PET-OMAD-S (machine-learned potential) run on HfZr2Pt3Sn3 (Amm2) finished: modulus of rigidity (Hill average) = 57.53 GPa, VRH Young's modulus = 153.0 GPa, νH = 0.330, isotropic aggregate VP = 4.271 km s⁻¹, transverse elastic wave velocity in the polycrystal = 2.151 km s⁻¹, elastic-constant Debye temperature TD = 267.6 K
PET-OMat-S (machine-learned potential) run on MoPt8 (I4/mmm) finished: modulus of rigidity (Hill average) = 78.80 GPa, VRH Young's modulus = 213.7 GPa, elastic constant C11 = 353.4 GPa, elastic constant C12 = 170.3 GPa, elastic constant C13 = 213.4 GPa, elastic constant C33 = 323.0 GPa
PET-MAD-S 1.6 (machine-learned potential) run on K2HfF4Cl2 (C2/m) finished: modulus of rigidity (Hill average) = 8.77 GPa, VRH Young's modulus = 23.15 GPa, νH = 0.321, isotropic aggregate VP = 3.010 km s⁻¹, transverse elastic wave velocity in the polycrystal = 1.546 km s⁻¹, elastic-constant Debye temperature TD = 189.0 K
GGA-PBEsol run on Ca3PCl3 (Pm-3m) finished: modulus of rigidity (Hill average) = 28.85 GPa, VRH Young's modulus = 70.96 GPa, elastic constant C11 = 104.1 GPa, elastic constant C12 = 13.58 GPa, elastic constant C44 = 21.18 GPa
r²SCAN run on half-Heusler TiPtGe finished: modulus of rigidity (Hill average) = 67.45 GPa, VRH Young's modulus = 178.5 GPa, elastic constant C11 = 227.7 GPa, elastic constant C12 = 138.4 GPa, elastic constant C44 = 88.94 GPa, νH = 0.323
PET-MAD-S 1.6 (machine-learned potential) run on Hf2ZrRh6Ga3 (Immm) finished: modulus of rigidity (Hill average) = 64.07 GPa, VRH Young's modulus = 172.2 GPa, highest Gamma-point phonon wavenumber of the calculated cell = 215.7 cm^-1, energy of mixing ΔE_mix (reference states: HfRh2Ga and ZrRh2Ga, both in space group I4/mmm) = -2.371 meV per atom, νH = 0.344, isotropic aggregate VP = 4.857 km s⁻¹
GGA-PBEsol run on Os (P63/mmc) finished: modulus of rigidity (Hill average) = 277.2 GPa, VRH Young's modulus = 688.5 GPa, elastic constant C11 = 788.3 GPa, elastic constant C12 = 268.5 GPa, elastic constant C13 = 247.9 GPa, elastic constant C33 = 901.6 GPa [experiment: shear modulus = 275.2 GPa (single crystal, Hill average of measured single-crystal constants), Young's modulus = 620 GPa (hexagonal, 298 K), C11 = 749.5 GPa (single crystal, 300 K), C12 = 229.9 GPa (single crystal, 300 K), C13 = 217.8 GPa (single crystal, 300 K), C33 = 819.9 GPa (single crystal, 300 K)]
PET-OMat-S (machine-learned potential) run on CaNiCu (Imma) finished: modulus of rigidity (Hill average) = 33.58 GPa, VRH Young's modulus = 88.39 GPa, νH = 0.316, isotropic aggregate VP = 4.755 km s⁻¹, transverse elastic wave velocity in the polycrystal = 2.465 km s⁻¹, elastic-constant Debye temperature TD = 324.2 K
GGA-PBEsol run on LiMgTeI (P3m1) finished: modulus of rigidity (Hill average) = 9.25 GPa, VRH Young's modulus = 24.72 GPa, elastic constant C11 = 39.29 GPa, elastic constant C12 = 19.00 GPa, elastic constant C13 = 14.65 GPa
MACE-MPA-0 (machine-learned potential) run on Nb2Mn3Sn (R-3m) finished: modulus of rigidity (Hill average) = 71.51 GPa, VRH Young's modulus = 183.8 GPa, elastic constant C11 = 245.2 GPa, elastic constant C12 = 127.0 GPa, elastic constant C13 = 75.20 GPa, elastic constant C33 = 244.8 GPa
PET-OMAD-S (machine-learned potential) run on YGa3O6 (R3) finished: modulus of rigidity (Hill average) = 70.04 GPa, VRH Young's modulus = 185.0 GPa, highest Gamma-point phonon wavenumber of the calculated cell = 649.9 cm^-1, energy of mixing ΔE_mix (reference states: Ga2O3 and Y2O3, both in space group R-3c) = 41.60 meV per atom, νH = 0.321, isotropic aggregate VP = 6.576 km s⁻¹
SevenNet-l3i5 (machine-learned potential) run on Na2HPS4 (Cm) (remark: doubtful: it relaxed to a cell whose proportions differ from the given one's by over 8%) finished: modulus of rigidity (Hill average) = 4.07 GPa, VRH Young's modulus = 10.83 GPa, highest Gamma-point phonon wavenumber of the calculated cell = 2448 cm^-1, νH = 0.332, isotropic aggregate VP = 3.012 km s⁻¹, transverse elastic wave velocity in the polycrystal = 1.510 km s⁻¹
GGA-PBEsol run on YScIn2N4 (Cmmm) finished: modulus of rigidity (Hill average) = 113.2 GPa, VRH Young's modulus = 280.8 GPa, νH = 0.240, isotropic aggregate VP = 6.943 km s⁻¹, transverse elastic wave velocity in the polycrystal = 4.060 km s⁻¹, elastic-constant Debye temperature TD = 574.8 K
EAM (force field) run on Ta2WMo (P4mm) finished: modulus of rigidity (Hill average) = 95.90 GPa, VRH Young's modulus = 252.9 GPa, elastic constant C11 = 333.1 GPa, elastic constant C12 = 179.1 GPa, elastic constant C13 = 179.9 GPa, elastic constant C33 = 345.8 GPa
PET-OMat-S (machine-learned potential) run on Ba4LiZn (P4/mmm) finished: modulus of rigidity (Hill average) = 7.18 GPa, VRH Young's modulus = 17.43 GPa, elastic constant C11 = 21.23 GPa, elastic constant C12 = 4.60 GPa, elastic constant C13 = 6.02 GPa, elastic constant C33 = 16.06 GPa
MACE-MPA-0 (machine-learned potential) run on BaLaHf2O5 (P4/mmm) finished: modulus of rigidity (Hill average) = 73.33 GPa, VRH Young's modulus = 190.8 GPa, elastic constant C11 = 298.4 GPa, elastic constant C12 = 130.8 GPa, elastic constant C13 = 90.84 GPa, elastic constant C33 = 234.6 GPa